DFT results

At the PBEsol level, tetragonal ordered Cd0.2Zn0.8Se (#119) shows a volume of 23.5 Å³ per atom.
According to GFN1-xTB (tight binding), trigonal GeSi2 (#164) has a volume of 22.8 Å³ per atom.
According to PBE, tetragonal ordered PtGe0.5Si0.5 (#123) (at a pressure of 8 GPa) has a volume of 15.0 Å³ per atom.
According to rVV10, hexagonal aluminum nitride (#187) has a volume of 12.9 Å³ per atom. Measurements on AlN (P63mc) find a volume of 10.43 Å³/atom (diffraction).
According to PBE, Nb2CSi (Pmmn) (at 6 GPa) has a volume of 13.8 Å³ per atom.
At the CHGNet 0.3.0 (machine-learned potential) level, hexagonal NiRhCo2P2 (#189) (at a pressure of 10 GPa) shows a volume of 11.1 Å³ per atom.
According to PBE, hexagonal Mn2PCl (#187) has a volume of 17.3 Å³ per atom.
According to PBE, SrTiSi2 (Pmc21) (at 4 GPa) has a volume of 21.1 Å³ per atom.
At the PBE level, InOBr (Fddd) shows a volume of 18.9 Å³ per atom.
According to PBEsol, tetragonal Zn2NaGe2 (#139) (at a pressure of 0.5 GPa) has a volume of 18.5 Å³ per atom.
At the PBE level, rhombohedral CdPbSSe (#160) (uniaxial strain ∥ [0001]: +1%) shows a volume of 25.2 Å³ per atom.
At the PBEsol level, cubic Sn2CaSrO6 (#225) shows a volume of 13.2 Å³ per atom.
According to PW91, cubic SnIn7Au4 (#215) has a volume of 25.1 Å³ per atom.
According to CHGNet 0.3.0 (machine-learned potential), tetragonal ZnPdNi3Co3 (#99) ((110) biaxial strain, ε = -1%) has a volume of 11.8 Å³ per atom.
According to PBEsol, rhombohedral Sc3Y2N5 (#166) ((10-10) biaxial strain, ε = -2.25%) has a volume of 12.0 Å³ per atom.
At the PET-MAD-S 1.6 (machine-learned potential) level, monoclinic WVNbSe8 (#8) (remark: doubtful: it relaxed to a cell whose proportions differ from the given one's by over 8%) shows a volume of 33.0 Å³ per atom.
At the PET-OMAD-S (machine-learned potential) level, L10 ZnNi ((001) biaxial strain, ε = -2.4%) shows a volume of 11.3 Å³ per atom. When unstrained ZnNi (P4/mmm) is measured, the volume is 12.19 Å³/atom (diffraction).
At the PBE level, rhombohedral GaIn2LuO6 (#146) (remark: doubtful) shows a volume of 12.6 Å³ per atom.
According to vdW-DF2, monoclinic chromium(II,III) fluoride (#15) (↑↓↑↓ spin stacking of (001) planes) has a volume of 13.2 Å³ per atom. Measurements on Cr2F5 (C2/c) find a volume of 12.85 Å³/atom (diffraction).
According to r²SCAN, orthorhombic ordered In0.5Ga0.5S (#23) has a volume of 23.5 Å³ per atom.
According to PBEsol, cubic Ag3NaI4 (#215) ((001) biaxial strain, ε = +1.5%) has a volume of 36.1 Å³ per atom.
According to r²SCAN, HfZrO4 (R-3m) (at 3 GPa) has a volume of 10.7 Å³ per atom.
According to LDA, trigonal Cd2PI (#156) (uniaxial strain ∥ [11-20]: +3%) has a volume of 29.7 Å³ per atom.
At the PBE level, CsAlSeTe (Fmmm) (-1.5% uniaxial strain along [010]) shows a volume of 35.4 Å³ per atom.
According to PBE, tetragonal indium (#139) has a volume of 27.4 Å³ per atom. In the lab, it shows a volume of 26.14 Å³/atom (diffraction).
According to MACE-MPA-0 (machine-learned potential), CaCu5-type Co5Gd has a volume of 13.9 Å³ per atom. In experiments on it, the volume is 14.16 Å³/atom (diffraction).
At the PBEsol level, rhombohedral ordered In0.75Al0.25Sb (#160) ((0001) biaxial strain, ε = +4.5%) shows a volume of 35.4 Å³ per atom.
According to PET-OMAD-S (machine-learned potential), rhombohedral ordered In0.5Ga1.5O3 (#146) (uniaxial strain ∥ [0001]: +0.75%) has a volume of 10.5 Å³ per atom.
At the AM05 level, monoclinic Ti2LaSbO6 (#8) (at a pressure of 4 GPa) shows a volume of 11.9 Å³ per atom.
At the PBEsol level, orthorhombic Hg3SSeTe (#44) shows a volume of 23.6 Å³ per atom.
At the PET-MAD-S 1.6 (machine-learned potential) level, tetragonal TlSbGe2N4 (#82) shows a volume of 14.7 Å³ per atom.
According to PBEsol, cubic Co2Th (#227) has a volume of 15.0 Å³ per atom.